Simulation summary

According to LDA, the (100) surface of alpha-cristobalite-like CO2 (P41212) (6.0 Å film) (remark: doubtful: it includes the strain energy of another functional's geometry) has a surface energy of 0.5 J/m2.

At the PBE level, Ti7PtSi8 (Pm) shows a density of electronic states g(E) within roughly 0.4 eV on either side of the Fermi level of 0.579 states/eV per atom.

According to LDA, the W2Ag (0 0 1) surface (Fmmm) (20.8-Å-thick slab) has a surface energy of 4.2 J/m2.

At the PBEsol level, a slab cut parallel to the (001) plane of SnO2 (thickness ~8 Å, Nb replacing the outermost Sn atoms) shows an electron work function of 3.7 eV.

At the r2SCAN level, an As_C center (next to 3 Mo and 1 Si) in MoSiC2 (P63mc) (substitution level 1/16) shows an energy of substitution of -0.4 eV.

According to r2SCAN, a slab cut parallel to the (100) plane of ZrTiSi2 (thickness ≈ 8 Å, indices referred to the ordered cell) has an electron work function of 3.7 eV.

According to PBE, the Bi2O2Te (1 0 1) surface (I4/mmm) (11.5-Å-thick slab) has an ionization potential (IP) of 4.0 eV.

According to TPSS, a 2D form of MgCl2 (Pmma) (2 monolayers) has an ionization potential (IP) of 7.7 eV.

At the PBEsol level, a slab cut parallel to the (100) plane of TaAl3 (thickness ~8 Å, Pd replacing the outermost Al atoms) shows an electron work function of 4.4 eV.

According to r2SCAN, SrCu2O2 (I41/amd) has a cell parameter a of 5.458 Å, a lattice constant c of 9.843 Å, a crystal density of 5.590 g cm⁻³, an average nearest-neighbor distance of 1.964 Å and an average distance from Sr to its 6 nearest neighbors of 2.638 Å. Experimentally, it has a = 5.469, c = 9.826 Å (powder) and a density of 5.54 g/cm³ (single crystal, X-ray density, X-ray diffraction).

According to PBEsol, a Li_i^× center in lonsdaleite Si (pure-element reservoirs, 36-atom supercell) has an E_form of 0.1 eV.

According to PBEsol, the h-TiAl2 (1 0 0) surface (3.9-Å-thick slab) has an average nearest-neighbor distance of 2.753 Å, a vertical distance between the film's topmost and bottommost nuclei of 2.134 Å and a shortest interatomic distance of 2.715 Å.